Calculated properties

[r²SCAN] Nb4N3 (Cmmm): volume = 11.9 Å³ per atom
[rVV10] VSn4Se10 (P-3m1): formation energy = -0.33 eV per atom
[LDA (VWN)] NbSiSe (P4/nmm): computed band gap = 0.00 eV
[HSE06+D3(BJ)] TiVPtSe6 (Cm): largest spin moment on one atom = 1.639 μB
[LAK] Ba2LuRuO6 (Fm-3m): largest spin moment on one atom = 2.026 μB; vs measured: ordered moment = 2.06 μB (powder, for Ru, neutron diffraction)
[HSE06+D3] C8H10BrNO (P-1): lattice constant a = 5.062 Å, lattice constant b = 9.299 Å, lattice constant c = 9.382 Å, density = 1.743 g/cm³, mean distance to the nearest neighbour = 1.173 Å
[r²SCAN+D3(BJ)] SrPbTeO6 (P312): electron effective mass = 0.44 electron masses
[TPSSh] Bi2Sb4SeTe8 (Cm): computed band gap = 0.61 eV
[r²SCAN+D3(BJ)] VW3Se8 (Pmm2), -1% biaxial strain in the (010) plane: volume = 20.0 Å³ per atom
[LDA] Zr2PdCu (P4/mmm), +2% uniaxial strain along [110]: computed band gap = 0.00 eV
[r²SCAN+D3(BJ)] In2PAs (P4/mmm): volume = 21.4 Å³ per atom
[HSE12s] InGaAs2 (P3m1): computed band gap = 0.54 eV; vs measured: Ga0.5In0.5As (alloy, F-43m): band gap = 0.72 eV (polycrystal, 300 K, direct, n = 5e16 to 2.5e18 cm-3, photoconductivity)
[optB88-vdW] MnSnSb2O8 (Cmmm) (remark: not the ground state): magnetic moment = 0.40 μB per atom
[PET-MAD-S 1.6 (machine-learned potential)] RaMgBiH (P3m1): bulk modulus = 35 GPa
[PET-OMat-S (machine-learned potential)] In3PAs2 (Pm), Pm ordering, 50% unlike pairs: volume = 28.6 Å³ per atom
[BLYP] Sc4S3 (Cmmm), +3.38% [010]/[100] shear strain: computed band gap = 0.00 eV
[PBEsol] RbAuF6 (R-3), +1% biaxial strain in the (0001) plane: energy relative to the unstrained cell = -0.265 meV/atom, mean in-plane stress, positive in tension = 0.304 GPa
[r²SCAN] SrZrNi2Sb2 (R3m): volume = 22.2 Å³ per atom
[rev-vdW-DF2] HgHO (C2/m): formation energy = -0.13 eV per atom
[HSE06] Cs3SbF6 (R3) (remark: doubtful): electron effective mass = 1.41 electron masses
[SevenNet-0 (machine-learned potential)] Bi2SbTe3 (P-3m1) (remark: doubtful: it includes the strain energy of another functional's geometry): formation energy = -0.22 eV per atom
[HSE06] Mg4Zn3CdS8 (C2): volume = 21.9 Å³ per atom
[sX-LDA] Hf3Ta2CrN6 (P3m1): largest spin moment on one atom = 3.423 μB
[r²SCAN] Nb4TaC5 (I4/m), in the unit cell of Hf4TaC5: mean distance to the nearest neighbour = 2.286 Å, mean distance from the Nb site to its 6 nearest neighbours = 2.303 Å
[LDA] Zr3O (R-3c), +2.25% uniaxial strain parallel to [11-20]: volume = 17.2 Å³ per atom; vs measured: unstrained Zr3O (R-3c): volume = 17.83 Å³/atom (diffraction)
[PET-OMat-S (machine-learned potential)] LaYbH2O4 (Pm), -0.8% equibiaxial strain in (100): energy relative to the unstrained cell = 0.731 meV/atom, mean in-plane stress, positive in tension = -1.219 GPa
[PBEsol] Hf4Pt4TlInSb2 (I-4): hole mass (harmonic mean over directions) = 0.411 m_e, median energy of the optical transitions = 3.122 eV
[HISS] C4H6N4O3Se2 (P-1), -0.8% equibiaxial strain in (100): computed smallest direct gap = 4.637 eV
[HSE06+D3] C10H9N3 (P-1), under 1 GPa: volume = 9.3 Å³ per atom; vs measured: C10H9N3 (P-1) at ambient pressure: volume = 10.40 Å³/atom (200 K, diffraction)
[r²SCAN] Zn4Hg3Se3Te4 (R3m), +1% biaxial strain in the (0001) plane: volume = 29.2 Å³ per atom
[HSE06] SmLa2O4Cl (P4/mmm): volume = 18.9 Å³ per atom
[HSE06+D3(BJ)] Pb4H6Cl10Si4 (P-1), under 4.5 GPa: computed band gap = 2.25 eV